At the DFT-HSE06 level, Mg2ScCu (space group F-43m, cubic) shows a V/N of 19.0 A^3/atom.
According to PET-MAD-S 1.6 (machine-learned potential), SnCd4Se5 (space group I-4, tetragonal) has a V/N of 30.6 A^3/atom.
According to DFT-r2SCAN, Ag5Al (space group P4/mmm, tetragonal) (under uniaxial strain of -1.5% in the [100] direction) has a V/N of 16.8 A^3/atom.
According to DFT-HSE06, Ba5RaAs3I3 (space group Cm, monoclinic) has a highest Γ-point phonon frequency of the simulation cell of 135.6 cm-1 and an energy of mixing ΔE_mix (reference states: Ra2AsI and Ba2AsI, both in space group R-3m) of 1.532 meV per atom.
According to PET-OMat-S (machine-learned potential), CsRb2NbSe3Te (space group Cm, monoclinic) (under uniaxial strain of +2% in the [010] direction) has a minimum optical phonon frequency ω_min at the Γ point (imaginary modes negative) of 28.68 cm-1.
At the DFT-PBEsol level, Al4N3P (space group I-42m) (remark: doubtful) shows a one-third of the trace of the high-frequency dielectric tensor of 6.251 and a long-wavelength refractive index n∞ averaged over polarisation directions of 2.500.
According to vdW-DF-cx, Sn2MoSiO6 (space group R3) (remark: doubtful: it includes the strain energy of another functional's geometry) has a ΔEf of -1.85 eV per atom.
According to DFT-PBEsol, Mg3PI3 (space group Pm) has a bulk elastic modulus of 19 GPa.
According to N12, ordered In0.5Al0.5P (space group P3m1, trigonal) (under biaxial strain of -1.5% in the (0001) plane) has a V/N of 21.7 A^3/atom.
At the DFT-r2SCAN level, TiTaInC (space group P-6m2, hexagonal) (constrained to the TiVInC lattice) shows a phonon resistivity ρph perpendicular to c at room temperature of 19.19 micro-ohm cm, a phonon-limited resistivity along the c axis at room temperature of 40.38 micro-ohm cm, an electron-phonon mass enhancement parameter λ of 0.281 and an electron mean free path (EMFP) at room temperature of 11.06 nm.
According to PET-OMAD-S (machine-learned potential), Ag2Cu3Al3 (space group R32, rhombohedral) has a minimum optical phonon frequency ω_min at the Γ point (imaginary modes negative) of 39.19 cm-1.
Measurements on HGaO2 (Pnma) find a volume of 8.19 Å³/atom (diffraction). According to DFT-PBEsol, HGaO2 (space group R3m, rhombohedral) has a V/N of 8.7 A^3/atom.
At the DFT-r2SCAN level, Ti3Ta3Al2C4 (space group P3m1, trigonal) shows a bulk resistivity at room temperature of 34.3 micro-ohm cm.
According to DFT-r2SCAN, Zr2Ta2Pt (space group I4/mmm, tetragonal) has a DOS within ~0.2 eV of EF of 0.892 states/eV per atom, a direction-averaged ωp of 4.871 eV, a free-carrier plasma energy in the ab plane of 5.238 eV, a c-axis unscreened plasma energy of 4.037 eV, an orientation-averaged ρλ product of 9.552 10⁻¹⁶ Ω m² and a ρλ perpendicular to the c-axis of 8.295 10⁻¹⁶ Ω m².
At the DFT-r2SCAN level, CdZn4S4Se (space group Imm2) shows a mh* (harmonic average over directions) of 0.421 m_0.
According to DFT-r2SCAN, Pb2MgSnSe4 (space group P2/m, monoclinic) (constrained to the Pb2CdSnSe4 lattice) has a mean NN distance of 2.938 angstrom and a Mg-site bond length averaged over the 6 nearest neighbours of 2.870 angstrom.
According to PET-MAD-S 1.6 (machine-learned potential), AgZn2AlSe2S2 (space group Fmm2) has a V/N of 22.0 A^3/atom.
At the PET-OMat-S (machine-learned potential) level, chalcopyrite silver aluminum selenide shows a minimum optical phonon frequency ω_min at the Γ point (imaginary modes negative) of 27.23 cm-1.
Measurements on TiO2 (anatase, I41/amd) find a smallest direct gap of 3.98 eV (experiment quoted from earlier work). According to GW (G0W0@r2SCAN), TiO2 (titanium dioxide) (space group I4/mmm, tetragonal) has a calculated direct band gap of 5.829 eV.
At the MS-PBEl level, Y3AuAl3Si2 (space group P-62m) shows a ΔEf of -0.75 eV per atom.
According to rev-vdW-DF2, AgTaNb2W4 (space group C2/m, monoclinic) (remark: doubtful: it includes the strain energy of another functional's geometry) has a ΔEf of 0.21 eV per atom.
According to DFT-HSE06, AgAsSe (space group P-3m1) has a DOS within ~0.2 eV of EF of 0.317 states/eV per atom.
According to TPSS, LaPdP (space group P-6m2, hexagonal) has a ΔEf of -1.28 eV per atom.
According to DFT-r2SCAN, Ag2MgGeSe2Te2 (space group C2, monoclinic) has a minimum optical phonon frequency ω_min at the Γ point (imaginary modes negative) of 33.86 cm-1.
At the DFT-r2SCAN level, LaNb2Ru3 (space group P4/mmm, tetragonal) shows a DOS within ~0.4 eV of EF of 0.602 states/eV per atom.
At the DFT (LDA) level, Sc2AlN3 (space group Pmmm, orthorhombic) (remark: doubtful: the gap is so narrow that the bands may be inverted) shows a mh* (harmonic average over directions) of 0.289 m_0.
At the DFT-HSE06 level, VGaO3 (space group R-3, rhombohedral) shows a minimum optical phonon frequency ω_min at the Γ point (imaginary modes negative) of 172.6 cm-1.
According to DFT-HSE06, Ba2Pd3Ga (space group Pmm2) has a minimum optical phonon frequency ω_min at the Γ point (imaginary modes negative) of 48.05 cm-1.
At the DFT-PBEsol level, Ti3Pt3Ge2Si (space group P3m1) shows an electron effective mass of 0.54 m_0.
According to DFT-r2SCAN, Mg2Pb2SnS5 (space group R3m, rhombohedral) (at a pressure of 4 GPa) has a V/N of 21.4 A^3/atom.
At the LC-ωPBE level, VGe2I6 (space group C2/m, monoclinic) shows a maximum local spin moment of 2.822 μB.
According to DFT-PBEsol, AgGaSiSe4 (space group I-4, tetragonal) has a bulk elastic modulus of 36 GPa.